According to PBE0@PBE, the (100) surface of ZrO2 (Pca21) (10.6 Å film) has a conduction band minimum below the vacuum level of 2.31 eV. Experiment gives ZrO2 (phase not stated) an electron affinity of 2.07 eV.
According to rVV10, a 2D slab of trigonal CaFCl (P3m1, No. 156) (1-layer-thick film) (remark: doubtful) has a conduction band minimum below the vacuum level of 2.88 eV.
According to r2SCAN, a (001) slab of monoclinic NiNbO4 (P2/c, No. 13) (9.9-Å-thick slab) has a conduction band minimum below the vacuum level of 6.98 eV.
According to PBE, a (110) slab of sphalerite (ZnS) (3.8-Å-thick slab) has a conduction band minimum below the vacuum level of 3.19 eV. In the lab, it shows an electron affinity of 3.8 eV ((110) face, photoemission ionisation energy minus band gap).
According to PW91, a sheet of Mg3Br4Cl2 has a conduction band minimum below the vacuum level of 2.58 eV.
At the HSE03 level, a 2D slab of rhombohedral Sb2Se2Te (R-3m, No. 166) (thickness of 3 layers) shows a conduction band minimum below the vacuum level of 4.68 eV.
According to LDA, a (001) slab of monoclinic GaAlO3 (C2/m, No. 12) (11.1-Å-thick slab) has a conduction band minimum below the vacuum level of 5.12 eV.
At the LDA level, a (11-20) slab of rhombohedral In2PAs (R3m, No. 160) (8.5-Å-thick slab) shows a conduction band minimum below the vacuum level of 4.03 eV.
At the PBE level, a (100) slab of tetragonal Cd5S2Se2Te (I-4m2, No. 119) (6.5-Å-thick slab) shows a conduction band minimum below the vacuum level of 3.92 eV.
According to optB86b-vdW, a sheet of ZrSnS4 (P2/m) (2 layers) has a conduction band minimum below the vacuum level of 6.50 eV.
At the PBE level, a (11-20) slab of trigonal MgCdTe2 (P3m1, No. 156) (7.0-Å-thick slab) shows a conduction band minimum below the vacuum level of 3.52 eV.
At the PBE+D3(BJ) level, a (11-20) slab of trigonal InGaNAs (P3m1, No. 156) (5.6-Å-thick slab) shows a conduction band minimum below the vacuum level of 4.55 eV.
At the HSE06@PBE level, a 2D slab of triclinic Re3Se4Cl (P-1, No. 2) (thickness of 2 layers) shows a conduction band minimum below the vacuum level of 4.90 eV.
At the PBEsol level, a (010) slab of monoclinic SrSnS2 (P21/c, No. 14) (5.8-Å-thick slab) shows a conduction band minimum below the vacuum level of 2.31 eV.
According to PBE, a (100) slab of tetragonal Bi2O2Se (I4/mmm, No. 139) (3.9-Å-thick slab) has a conduction band minimum below the vacuum level of 3.47 eV.
According to r2SCAN, the (100) surface of In3PAsSb (Imm2) (10.9 Å film) has a conduction band minimum below the vacuum level of 4.03 eV.